{"formula": "Pb2ZrHfO6", "sg": "I4mm", "xc": "PBEsol", "harmonic mean of the directional hole effective masses [m_e]": 0.562}
{"formula": "Mg2SSe", "sg": "P3m1", "case": "at 4 GPa", "xc": "PET-OMAD-S (machine-learned potential)", "volume [A^3/atom]": 23}
{"formula": "SiO2 (silicon dioxide)", "sg": "C2221, no. 20", "xc": "BKS (force field)", "volume [A^3/atom]": 15, "observed": "volume 15.08 Å³/atom (diffraction)"}
{"formula": "BiHf2Pb2Sr2", "sg": "Cc, no. 9", "case": "+1.5% shear strain between [001] and [010]", "xc": "rev-vdW-DF2", "calculated energy gap [eV]": 0.0}
{"formula": "Ge2PbSi", "sg": "P3m1, no. 156", "xc": "PET-OMAD-S (machine-learned potential)", "remark": "without LO-TO splitting", "top zone-centre optical mode [cm-1]": 372}
{"formula": "SiGe", "sg": "P-3m1", "case": "+2.4% biaxial strain in the (0001) plane", "xc": "HSE06", "calculated energy gap [eV]": 0.6, "observed": "Si0.5Ge0.5 (alloy, amorphous): optical gap 1.45 eV (film, hydrogenated a-Si,Ge:H, about 50 at.% Ge, glow discharge, Tauc plot)"}
{"formula": "Li2Se6TaV", "sg": "R3, no. 146", "xc": "WC", "calculated smallest valence-to-conduction band gap at the same k-point [eV]": 0.402}
{"formula": "beta′-AgZn", "sg": "Pm-3m", "xc": "r2SCAN", "volume [A^3/atom]": 16, "observed": "volume 15.72 Å³/atom (diffraction)"}
{"formula": "GeS (germanium monosulfide)", "sg": "R3m, no. 160", "xc": "PBEsol", "Hill-averaged shear modulus G_H [GPa]": 39.26, "Young's modulus (Voigt–Reuss–Hill average) [GPa]": 94.64, "single-crystal elastic constant C11 [GPa]": 129.3, "single-crystal elastic constant C12 [GPa]": 28.46, "single-crystal elastic constant C13 [GPa]": 33.44}
{"formula": "MnS (manganese(II) sulfide)", "sg": "R-3m, no. 166", "case": "-0.8% biaxial strain in the (0001) plane", "xc": "SevenNet-0 (machine-learned potential)", "volume [A^3/atom]": 17, "observed": "unstrained MnS (F-43m): volume 21.95 Å³/atom (diffraction)"}
{"formula": "Hf3MoN6WZr", "sg": "R3, no. 146", "case": "-1.2% biaxial strain in the (0001) plane", "xc": "r2SCAN", "volume [A^3/atom]": 11}
{"formula": "Ca2ZnN2", "sg": "I4/mmm", "xc": "GW (G0W0@PBEsol)", "calculated energy gap [eV]": 1.6, "observed": "optical gap 1.6 eV (roughly, an indirect gap, at 300 K, by diffuse reflectance, on a polycrystal)"}
{"formula": "Er2Cr3Cu", "sg": "Cmmm", "xc": "PBE", "remark": "4f levels left out", "calculated lowest unoccupied minus highest occupied band energy on the Brillouin-zone sampling grid (can exceed the band gap, 0 if smaller than 0.1 eV) [eV]": 0.00}
{"formula": "AuCoLi2Mg4", "sg": "R-3m, no. 166", "case": "+1.2% uniaxial strain along [0001]", "xc": "PBE", "average DOS within approximately ±0.2 eV of the Fermi level [states/eV per atom]": 0.530}
{"formula": "AsGa3In2P4", "sg": "Imm2, no. 44", "case": "-1.6% biaxial strain in the (010) plane", "xc": "PET-OMat-S+D3(BJ) (machine-learned potential)", "volume [A^3/atom]": 22}
{"formula": "AlB2-type scandium diboride", "case": "+2% uniaxial strain along [11-20], other dimensions held", "xc": "PBEsol", "average DOS within approximately ±0.2 eV of the Fermi level [states/eV per atom]": 0.307, "mean Fermi velocity ⟨v_F⟩ [10⁵ m/s]": 6.009, "energy difference ΔE with respect to the unstrained lattice [meV/atom]": 6.032, "uniaxial normal stress (compression negative) [GPa]": 9.849}
{"formula": "N2ScY", "sg": "P3m1, no. 156", "case": "at 3 GPa", "xc": "GW (G0W0@PBEsol)", "calculated energy gap [eV]": 2.3}
{"formula": "ordered Si1.25Ge1.75P4", "sg": "P1, no. 1", "xc": "revPBE", "calculated smallest valence-to-conduction band gap at the same k-point [eV]": 0.394}
{"formula": "Cd5Se2Te3", "sg": "I-4m2", "case": "+3.6% shear strain between [110] and [001]", "xc": "r2SCAN+D3(BJ)+SOC", "calculated energy gap [eV]": 0.8, "observed": "unstrained CdSe0.4Te0.6 (alloy): band gap 1.32 eV (minimum of gap versus composition)"}
{"formula": "I6Mg2Pb", "sg": "R3m, no. 160", "case": "-0.8% uniaxial strain along [0001]", "xc": "PBE+D3(BJ)", "calculated smallest valence-to-conduction band gap at the same k-point [eV]": 2.775}
{"formula": "Ti2S3Se", "sg": "P3m1", "xc": "GFN1-xTB (tight binding)", "remark": "doubtful: it relaxed to a cell whose proportions differ from the given one's by over 8%", "bulk modulus B [GPa]": 47}
{"formula": "Ag2ClH2P", "sg": "Amm2, no. 38", "xc": "r2SCAN+D3(BJ)", "average DOS within approximately ±0.2 eV of the Fermi level [states/eV per atom]": 0.063}
{"formula": "ordered Zr0.125Ti0.875N", "sg": "C2/m, no. 12", "case": "+0.5% biaxial strain in the (001) plane", "xc": "AM05", "average DOS within approximately ±0.4 eV of the Fermi level [states/eV per atom]": 0.401}
{"formula": "ordered Si0.5Sn0.5", "sg": "P63mc, no. 186", "xc": "optB88-vdW", "remark": "doubtful: the gap is so narrow that the bands may be crossed or inverted", "calculated smallest valence-to-conduction band gap at the same k-point [eV]": 0.082}